{"compound": "monoclinic CaBi₂O₄", "space_group": "C2/m, monoclinic", "method": "r²SCAN+rVV10", "formation energy [eV per atom]": -1.90}
{"compound": "monoclinic MnZrF₆·5H₂O", "space_group": "C2, monoclinic", "method": "PBEsol+U", "remark": "without LO-TO splitting", "highest zone-center phonon frequency [cm⁻¹]": 3526}
{"compound": "orthorhombic ordered Ge₀.₇₅Si₀.₂₅O₂", "space_group": "Cmmm, orthorhombic", "method": "r²SCAN+rVV10", "volume [Å³ per atom]": 8.9}
{"compound": "trigonal ScGe₃Te₆", "space_group": "P312, trigonal", "system": "(0001)-oriented surface", "method": "DFT (r2SCAN)", "surface energy [J/m²]": 0.04}
{"compound": "tetragonal YNbO₄", "space_group": "I4₁/amd, tetragonal", "method": "hybrid DFT (HSE06)", "volume [Å³ per atom]": 14.5, "measured": "YNbO4 (C2/c): volume = 12.22 Å³/atom (diffraction)"}
{"compound": "monoclinic ordered CuAlTe₁.₅Se₀.₅", "space_group": "C2, monoclinic", "method": "r²SCAN+rVV10", "theoretical least direct gap [eV]": 1.40}
{"compound": "cubic YZrPd₆", "space_group": "Fm3̄m, cubic", "system": "spin-orbit: if heavy", "method": "DFT (r2SCAN)", "resistivity at 300 K of a square wire 8 nm wide in r2SCAN, with any correction for spin-orbit coupling [μΩ cm]": 17.1}
{"compound": "monoclinic CoTiN₂", "space_group": "C2/m, monoclinic", "method": "DFT (r2SCAN)", "remark": "the magnetic order is undecided", "net magnetic moment [μB per atom]": 0.00}
{"compound": "Mg4Zr3N7", "space_group": "R3", "method": "DFT (r2SCAN)", "density [g/cm³]": 4.91, "energy above competing phases [meV/atom]": 76, "cohesive energy [eV/atom]": 5.52, "states at Fermi level [per eV per atom]": 0.44}
{"compound": "rhombohedral ZnAlAsSe", "space_group": "R3m, rhombohedral", "method": "DFT (r2SCAN)", "shear modulus [GPa]": 38, "Young's modulus [GPa]": 96}
{"compound": "cubic LiScIrH₆", "space_group": "F4̄3m, cubic", "system": "spin-orbit: if heavy", "method": "Eliashberg theory (on r²SCAN's linear response, with PBEsol's spin-orbit correction)", "coherence length without defects in r2SCAN, with any correction for spin-orbit coupling [nm]": 44, "spread of the superconducting gap over the Fermi surface in r2SCAN, with any correction for spin-orbit coupling [%]": 22, "product of λ and the phonons' mean square energy in r2SCAN, with any correction for spin-orbit coupling [meV²]": 3647}
{"compound": "NaBa2Cu3S5", "space_group": "C2/m", "method": "DFT (r2SCAN)", "net magnetic moment [μB per atom]": 0.00}
{"compound": "trigonal Ba₂LaAs₂Br", "space_group": "P3̄m1, trigonal", "system": "(0001)-oriented surface", "method": "DFT (r2SCAN)", "remark": "may be polar", "surface energy [J/m²]": 0.64}
{"compound": "Ti3Fe2Ru", "space_group": "P-3m1", "method": "DFT (r2SCAN)", "resistivity at 300 K [μΩ cm]": 6.5}
{"compound": "Na4ZnP2", "space_group": "R-3m", "method": "DFT (r2SCAN)", "formation energy [eV per atom]": -0.51}
{"compound": "tetragonal ordered PtSe₀.₂₅S₀.₇₅", "space_group": "I4̄2m, tetragonal", "method": "DFT (r2SCAN)", "density [g/cm³]": 10.23, "energy above competing phases [meV/atom]": 21, "cohesive energy [eV/atom]": 4.75}
{"compound": "monoclinic Mo₂P", "space_group": "P2₁/m, monoclinic", "system": "(011)-oriented surface", "method": "DFT (r2SCAN)", "surface energy [J/m²]": 2.10}
{"compound": "hexagonal AlNb₃O₆", "space_group": "P6₃22, hexagonal", "method": "hybrid DFT (HSE06)", "electronic permittivity": 8.60, "lowest optical vibration at Γ [cm⁻¹]": 93, "highest vibration at Γ, with the longitudinal shift [cm⁻¹]": 767}
{"compound": "tetragonal FeCoNi₂", "space_group": "P4/mmm, tetragonal", "method": "DFT (r2SCAN)", "volume [Å³ per atom]": 10.9}
{"compound": "cubic In₃Se₄", "space_group": "Fd3̄m, cubic", "method": "DFT (r2SCAN)", "net magnetic moment [μB per atom]": 0.00}
{"compound": "trigonal InGeSe", "space_group": "P3̄m1, trigonal", "system": "carriers: electrons", "method": "PBEsol, with HSE06's band energies", "acoustic phonons' share of the electrons' resistance, to the nearest 5% [%]": 5, "electrons' density-of-states mass on HSE06's bands [mₑ]": 0.09}
{"compound": "trigonal KGa₅SnAsP₅", "space_group": "P3m1, trigonal", "method": "hybrid DFT (HSE06)", "theoretical band gap [eV]": 1.13}
{"compound": "rhombohedral MgSb₂I₂", "space_group": "R3̄m, rhombohedral", "method": "HSE06+D3", "volume [Å³ per atom]": 32.6}
{"compound": "Rb4Mg3Hg3Te8", "space_group": "P-1", "method": "r²SCAN+rVV10", "bulk modulus [GPa]": 20}